First-principles data

We ran HSE06 on the (001) surface plane of tetragonal vanadium monoxide (VO) [P4/nmm] (4.5-Å-thick slab) and found that its density of states within about 0.2 eV of the Fermi level is 0.328 states/eV per atom, its spin polarisation near the Fermi level is 60.28 % and its largest spin moment on one atom is 2.147 μB.

When the (100) surface of Rh2Pd [I4/mmm] (8.1 Å film) is calculated with BLYP, the density of states within about 0.2 eV of the Fermi level is 1.896 states/eV per atom.

We ran optB86b-vdW on a (0001) film of V$_{2}$Ru (roughly 13 Å in thickness, corresponding to a {111} face of the cubic parent) and found that its work function is 4.1 eV.

We ran LDA on a tetragonal V$_{2}$MoRu$_{3}$(101) slab [P4/mmm] (11.1-Å-thick slab) and found that its density of states within about 0.2 eV of the Fermi level is 0.815 states/eV per atom, its spin polarisation near the Fermi level is 12.99 % and its largest spin moment on one atom is 1.516 μB.

When CuZrBr6 [C2] is calculated with HSE06+D3(BJ) (remark: doubtful), the calculated widest gap near the Fermi level is 1.892 eV.

When O substituting for N (6-fold site) in SrHf3N4 [P63/mmc] (1 in 24) is calculated with r²SCAN, the substitution energy is -1.4 eV.

When hexagonal VFeSb [P6$_{3}$/mmc] is calculated with HSE12s, the density of states within about 0.2 eV of the Fermi level is 0.371 states/eV per atom, the spin polarisation near the Fermi level is -30.34 % and the largest spin moment on one atom is 2.692 μB.

We ran HSE06 on a tetragonal CaMnAsH(100) slab [P4/nmm] (5.7-Å-thick slab) and found that its calculated band gap is 0.0 eV.

We ran r²SCAN on trigonal CsKSSe [P3m1] (remark: doubtful) and found that its hole mass (harmonic mean over directions) is 2.923 m_e.

When Y9Al3S2O [P-3m1] is calculated with HSE06 (remark: doubtful: the cell and its end members may not have kept one structure), the energy of mixing from Y3AlO and Y3AlS in the Pm-3m structure is 8.751 meV/atom.

We ran HSE06 on Zr2MoGe2 [P4/mbm] and found that its density of states within about 0.4 eV of the Fermi level is 0.267 states/eV per atom.

We ran r²SCAN on In$_{\mathrm{Sb}}$ in cubic Ti$_{3}$Sb [Pm$\bar{3}$n] (1-in-8 replacement) and found that its lattice constant a is 5.212 Å, its mean distance from the doped site to its 12 nearest neighbours is 2.944 Å and its change in volume per atom is 0.262 %.

When TaPd2 [I4/mmm] is calculated with LDA (remark: doubtful: it includes the strain energy of another functional's geometry), the formation energy is -0.5 eV/atom.

When rhombohedral Ba$_{2}$Pt$_{6}$BSb [R$\bar{3}$m] is calculated with MS-PBEl, the density of states within about 0.4 eV of the Fermi level is 0.420 states/eV per atom.

We ran r²SCAN on N$_{\mathrm{O}}$ (3-fold site) in monoclinic Sr$_{2}$ScZrO$_{6}$ [C2/m] (1-in-18 replacement) and found that its lattice constant a is 10.04 Å, its lattice constant b is 5.812 Å, its lattice constant c is 5.819 Å, its mean distance from the doped site to its 2 nearest neighbours is 2.177 Å and its change in volume per atom is 0.473 %.

When P$_{\mathrm{Se}}$ in cubic Y$_{4}$AsSe$_{3}$ [Pm$\bar{3}$m] (1-in-12 replacement) is calculated with HSE06 (remark: doubtful), the substitution energy is -0.3 eV.

When monoclinic Ba$_{2}$InPbP [P2$_{1}$/m] is calculated with HSEsol, the calculated band gap is 0.2 eV.

We ran r²SCAN on Ga$_{\mathrm{Sn}}$ in orthorhombic Rb$_{2}$SnAs$_{2}$ [Ibam] (10% Ga substitution) and found that its net spin moment of the cell is 0.953 μB and its largest spin moment on one atom is 0.101 μB.

We ran PBEsol+DMFT on a sheet of CoTeBr [C2/m] (1 layer) and found that its largest lasting moment of a d shell in the paramagnet is 0.071 μB and its largest instantaneous moment of a d shell is 1.341 μB.

When Mo$_{\mathrm{V}}$ in AlB2-type vanadium diboride (1-in-8 replacement) is calculated with HSE06, the density of states within about 0.4 eV of the Fermi level is 0.270 states/eV per atom.

We ran HSE03 on an orthorhombic Ca$_{2}$CdSb$_{2}$(010) slab [Pnma] (9.2-Å-thick slab) and found that its calculated band gap is 1.0 eV.

When monoclinic zirconium ditelluride (ZrTe$_{2}$) [C2/m] is calculated with PBEsol, the density of states within about 0.2 eV of the Fermi level is 0.332 states/eV per atom.

We ran r²SCAN on monoclinic K$_{2}$PtAs$_{2}$ [C2/c] and found that its lattice constant a is 6.437 Å, its lattice constant b is 14.29 Å and its lattice constant c is 6.126 Å.

When orthorhombic Hf$_{3}$TiNi$_{2}$Si$_{4}$ [Amm2] is calculated with PBEsol, the density of states within about 0.4 eV of the Fermi level is 0.449 states/eV per atom, the shear modulus (Hill average) is 102.5 GPa, the Young's modulus (Hill average) is 256.2 GPa, the highest zone-centre vibration of the computed cell is 478.2 cm⁻¹, the energy of mixing from Ti2NiSi2 and Hf2NiSi2 in the P4/mbm structure is 0.538 meV/atom and the Poisson's ratio (Hill average) is 0.250.

When SrCaAuSi3 [Fmmm] is calculated with SG4, the density of states within about 0.4 eV of the Fermi level is 0.241 states/eV per atom.

We ran SG4 on the (100) surface of V5Ir [Cmmm] (8.5 Å film) and found that its calculated band gap is 0.0 eV.

We ran MS-PBEl on Sn$_{\mathrm{Mg}}$ in cubic magnesium nitride (1-in-24 replacement) and found that its calculated widest gap near the Fermi level is 1.054 eV and its calculated gap between filled and empty levels is 0.266 eV. As measured, undoped Mg3N2 (anti-bixbyite, Ia-3) has a band gap of 2.8 eV.

When Ga$_{\mathrm{Ge}}$ in hexagonal Co$_{6}$BGe$_{2}$ [P$\bar{6}$2m] (1-in-6 replacement) is calculated with r²SCAN, the density of states within about 0.4 eV of the Fermi level is 0.819 states/eV per atom, the spin polarisation near the Fermi level is -71.10 %, the net spin moment of the cell is 22.82 μB and the largest spin moment on one atom is 1.423 μB.

We ran PBEsol on a tetragonal KIn$_{2}$ClBr$_{2}$(110) slab [I4/mmm] (12.9-Å-thick slab) and found that its ionization potential is 4.7 eV.

We ran PBEsol+SOC on a (100) film of PdNi4 (about 7 Å thick ({211} on the underlying cubic axes)) and found that its magnetic moment is 0.6 μB/atom.

We ran r²SCAN on orthorhombic LaZn$_{4}$ [Cmcm] and found that its lattice constant a is 6.299 Å, its lattice constant b is 10.22 Å, its lattice constant c is 6.006 Å, its density is 6.877 g/cm³, its mean distance to the nearest neighbour is 2.656 Å and its shortest distance between two atoms is 2.487 Å. In experiments on LaZn4 (Cmcm), a = 6.34, b = 10.312, c = 6.122 Å (296 K, diffraction, on the paper's own axes).

We ran CAM-B3LYP on Vac$_{\mathrm{O}}$ (q = 0) (site 2 of 3) in monoclinic cobalt metagermanate (CoGeO$_{3}$) [C2/c] (40-atom supercell) and found that its calculated widest gap near the Fermi level is 6.150 eV, its calculated gap between filled and empty levels is 6.150 eV, its net spin moment of the cell is 24 μB and its largest spin moment on one atom is 2.706 μB.